At the rVV10 level, tetragonal V5CrFe4 in #123 shows an incompressibility of 215 GPa.
At the SevenNet-l3i5 (machine-learned potential) level, tetragonal PtNi4Al5 in #83 shows an incompressibility of 161 GPa.
At the GGA-PBEsol level, hexagonal LiAlC in #194 shows an incompressibility of 74 GPa.
According to PET-OMat-S (machine-learned potential), hexagonal LaAgSb in #194 has an incompressibility of 52 GPa.
At the HSE level, tetragonal Rb2GeBr2I2 in #139 shows an incompressibility of 15 GPa.
According to GGA-PBEsol, Tl4Bi3Sb in I4/mmm has an incompressibility of 45 GPa.
At the MACE-MPA-0 (machine-learned potential) level, La2OsRu2Ni in C2/m shows an incompressibility of 144 GPa.
According to SevenNet-0 (machine-learned potential), tetragonal Nb8Cu in #139 has an incompressibility of 162 GPa.
At the r²SCAN level, cubic AsCu3 in #221 shows an incompressibility of 137 GPa.
According to HSE, monoclinic ordered Cs1.5K0.5AgP in #6 has an incompressibility of 18 GPa.
According to PET-MAD-S 1.6 (machine-learned potential), orthorhombic Rh5Sn3 in #65 has an incompressibility of 162 GPa.
At the GGA-PBEsol level, orthorhombic PtZn7Cd in #42 shows an incompressibility of 107 GPa.
At the GGA-PBEsol level, cubic ZnN in #216 shows an incompressibility of 151 GPa.
At the HSE level, monoclinic La4SbP2S in #10 shows an incompressibility of 72 GPa.
At the MACE-MPA-0 (machine-learned potential) level, orthorhombic Ba2Co3P3 in #71 shows an incompressibility of 66 GPa.
At the PET-MAD-S 1.6 (machine-learned potential) level, tetragonal TiW2Cu in #99 shows an incompressibility of 184 GPa.
According to GGA-PBEsol, Ru2Co2Cu in I4mm has an incompressibility of 252 GPa.
According to PET-OMat-S+D3(BJ) (machine-learned potential), rhombohedral ordered In0.75Ga0.25Te0.5Se0.5 in #160 has an incompressibility of 27 GPa.
At the GGA-PBEsol level, cubic Cr6InSi in #200 shows an incompressibility of 214 GPa.
According to GGA-PBEsol, hexagonal RhCo6Pt in #187 has an incompressibility of 245 GPa.
According to BEEF-vdW, Co2LiSi in Fm-3m has an incompressibility of 173 GPa.
At the PBEsol+D3(BJ) level, antifluorite Li2S in Fm-3m shows an incompressibility of 47 GPa. When it is measured, the bulk modulus is 41 GPa.
At the HSE level, monoclinic Au2CdSiS2Se2 in #5 shows an incompressibility of 39 GPa.
According to MACE-MPA-0 (machine-learned potential), trigonal LaTaN2O in #154 has an incompressibility of 202 GPa.